Simulation summary

Hg4Zn2S3Se3 (P3m1, trigonal), (0001) biaxial strain, ε = -1.5% | HSE06 hybrid DFT | theoretical band gap Eg: 0.39 eV
RuAl5 (P4/mmm, tetragonal) | PBEsol+DMFT | theoretical band gap Eg: 0.00 eV
Ba2HfTaO6 (P4/mmm) | r2SCAN+D3(BJ) | theoretical band gap Eg: 0.00 eV
ScAuIn (F-43m, cubic) | HSE06 hybrid DFT | theoretical band gap Eg: 0.00 eV
Ga2TeSe (P-6m2), +2.4% uniaxial strain along [11-20], other dimensions held | DD-r2SCANH+SOC | theoretical band gap Eg: 0.91 eV; vs experiment: GaTe0.5Se0.5 (alloy, monoclinic, C2/m): band gap 1.8 eV (nanostructure, photoluminescence)
1T-PtS2 (P-3m1), +3.38% shear strain between [1-100] and [0001] | r2SCAN+D3(BJ) | theoretical band gap Eg: 0.67 eV; vs experiment: unstrained PtS2 (P-3m1): band gap 0.95 eV (layer-type structure)
LiTaF6 (Fm-3m, cubic) | MS-B86bl | theoretical band gap Eg: 6.45 eV
Pd2NiSn (P4/mmm) | r2SCAN meta-GGA | theoretical band gap Eg: 0.00 eV
Rb2AuAgSe2 (C2/m, monoclinic) | evGW0@r2SCAN | theoretical band gap Eg: 2.82 eV
MgPb4S5 (R-3m, rhombohedral) | HSE06 hybrid DFT | theoretical band gap Eg: 0.78 eV
Ti3AuZn2 (P4mm, tetragonal) | HSE03 | theoretical band gap Eg: 0.00 eV
ordered In0.4Ga0.6As (I-4m2, tetragonal) | HISS+SOC | theoretical band gap Eg: 0.96 eV; vs experiment: In0.4Ga0.6As (alloy, F-43m): band gap 0.9 eV (polycrystal, direct, n-type, extrapolated to 0 K, optical absorption)